DFT results

[DFT (r2SCAN)] Bi8Pd3Co (P2/m, monoclinic): ρ(300 K) = 26.5 uOhm cm
[DFT-PBEsol] TiP-type ZrAs (P63/mmc): ρ(300 K) = 30.8 uOhm cm [experiment: resistivity = 393 μΩ cm (powder, 300 K, four-lead)]
[DFT (r2SCAN)] ScTb6S8 (Fm-3m, cubic): ρ(300 K) = 29.5 uOhm cm
[DFT (r2SCAN)] AlTcNb (P4/nmm, tetragonal): ρ(300 K) = 16.4 uOhm cm
[DFT-PBEsol] Al2Ni4Ti3 (P-3m1, trigonal): ρ(300 K) = 113.7 uOhm cm
[DFT-PBEsol] Y5GeS4 (I4/m, tetragonal): ρ(300 K) = 21.7 uOhm cm
[DFT (r2SCAN)] Sc5SbSe4 (Immm, orthorhombic): ρ(300 K) = 56.2 uOhm cm
[DFT (r2SCAN)] Bi3La4Te (I4/mmm, tetragonal): ρ(300 K) = 30.2 uOhm cm